wurtzite AlSb (space group No. 186), -0.75% uniaxial strain parallel to [0001] / r²SCAN / cell volume per atom: 29.4 Å3/atom [experiment: unstrained AlSb (F-43m): volume = 28.86 Å³/atom (diffraction)]
InTlS2-III / MACE-MPA-0 (machine-learned potential) / cell volume per atom: 24.7 Å3/atom [experiment: volume = 23.43 Å³/atom (diffraction)]
Ga3AlAs4 (space group Pm), +1% biaxial strain in the (001) plane / GFN1-xTB (tight binding) / cell volume per atom: 23.8 Å3/atom
Bi2Te3 (space group No. 166) / GFN1-xTB (tight binding) / cell volume per atom: 30.2 Å3/atom [experiment: volume = 33.95 Å³/atom (diffraction)]
MgCa (space group No. 221) / PET-OMat-S (machine-learned potential) / cell volume per atom: 31.2 Å3/atom
VRb2PAs (space group No. 71), P = 4.5 GPa / PET-OMat-S (machine-learned potential) / cell volume per atom: 25.3 Å3/atom
Ag2Ni3 (space group R-3m) / EAM (force field) / cell volume per atom: 13.8 Å3/atom
Nb2PbCaO6 (space group No. 38), -1.5% uniaxial strain parallel to [100] / SevenNet-l3i5 (machine-learned potential) / cell volume per atom: 13.5 Å3/atom
In3Ni2 (space group No. 164) / GGA-PBE / cell volume per atom: 18.3 Å3/atom [experiment: volume = 17.65 Å³/atom (diffraction)]
ordered Hf0.5Zr0.25Ti0.25O2 (space group No. 6), -1.6% uniaxial strain parallel to [010] / PET-MAD-S 1.6 (machine-learned potential) / cell volume per atom: 11.2 Å3/atom
In2AlGaO6 (space group R3), +2.4% biaxial strain in the (0001) plane / PET-OMAD-S+D3(BJ) (machine-learned potential) / cell volume per atom: 11.0 Å3/atom
HfMoCN (space group No. 123) / GGA-PBEsol / cell volume per atom: 10.9 Å3/atom